We ran r2SCAN+D3(BJ) on SnCl4 (P2/c) and found that its average volume per atom is 26.6 A^3/atom.

We ran DFT (PBE) on MnFeNi2Ge2 (P-6m2) (2/2 superlattice) and found that its average volume per atom is 12.5 A^3/atom.

When Hf2CoP (P21/m) is calculated with MACE-MPA-0 (machine-learned potential), the average volume per atom is 16.0 A^3/atom.

We ran DFT (r2SCAN) on Sc (Fm-3m) and found that its average volume per atom is 25.1 A^3/atom. When it is measured, the volume is 23.41 Å³/atom (diffraction).